Simulation summary

crystal	symmetry	case	method	remark	result	lab value
Lu2Po6Rb3Sc	C2/m, #12	-	HSE06	-	Sc–neighbour distance averaged over the 6 closest atoms 3.062 Å; Lu–neighbour distance averaged over the 6 closest atoms 3.141 Å	-
Al4Co2Pt	C2/m, #12	-	r2SCAN+rVV10	-	near-Fermi-level density of states (DOS, window half-width ≈ 0.4 eV) 0.398 states/eV per atom	-
chalcopyrite copper aluminium ditelluride	-	point defect Au_Al, 1/10 substitution	SevenNet-0 (machine-learned potential)	-	energy of substitution 0.90 eV	-
ordered BaTa0.5Nb0.5O3	Fm-3m, #225	-	r2SCAN	-	unit-cell edge length a 8.197 Å	-
ordered Sc0.5Ga0.25Al0.25N	Pm, #6	point defect Zn_Ga, 1/4 substitution	HSE06	-	unit-cell edge length a 4.595 Å; b-axis length 3.303 Å; unit-cell edge length c 6.676 Å; average nearest-neighbor distance at the 4-coordinate dopant site 2.097 Å; change in average atomic volume 0.953 %	-
NbPt3	I4/mmm	neutral B interstitial, 36-atom cell, Pt-rich	r2SCAN	-	ΔEf 1.24 eV	-
BaGa9Ir2	P6/mmm, #191	point defect Pt_Ir, 1/4 substitution	r2SCAN	-	unit-cell edge length a 8.129 Å; unit-cell edge length c 4.060 Å; average nearest-neighbor distance at the 3-coordinate dopant site 2.352 Å; change in average atomic volume 0.787 %	-
hR24-tungsten triboride	-	-	r2SCAN	-	near-Fermi-level density of states (DOS, window half-width ≈ 0.2 eV) 0.093 states/eV per atom	-
iron(II) diphosphate (Fe2P2O7)	C2/m, #12	-	PET-OMat-S (machine-learned potential)	doubtful: it relaxed to a cell whose proportions differ from the given one's by over 8%	average volume per atom 11.5 Å3/atom	Fe2P2O7 (P21/c): volume 10.37 Å³/atom (296 K, diffraction)
Au2PdSn2	C2/c, #15	point defect V_Au^{×}, 30-atom supercell, elemental reference states	r2SCAN	-	ΔEf 0.25 eV	-
Ni6In2BiSb	P-6m2	neutral C interstitial, 30-atom cell, from the pure elements	r2SCAN	doubtful: a reported test of magnetic order or of stability may not show what is said of it	ΔEf 0.47 eV	-
AuBaScTe3	P21/m, #11	(010) slab, 13.0-Å-thick slab	rev-vdW-DF2	-	ionization potential (IP) 4.72 eV	-
CuRhZn6	Pmm2, #25	-	LDA	-	near-Fermi-level density of states (DOS, window half-width ≈ 0.4 eV) 0.296 states/eV per atom	-
C3A (Ca3Al2O6)	I4/mmm, #139	(101) slab, 7.2-Å-thick slab	rigid-ion Morse (force field)	-	surface energy per unit area 1.16 J/m2	-
ordered Ta0.6Nb0.4W	P2/m, #10	-	PBEsol	-	average volume per atom 16.5 Å3/atom	-
C3S (Ca3SiO5)	P63mc, #186	point defect Cl_O (site 3 of 3), 1/20 substitution	r2SCAN+D3(BJ)	doubtful: it includes the strain energy of another functional's geometry	energy of substitution 5.12 eV	-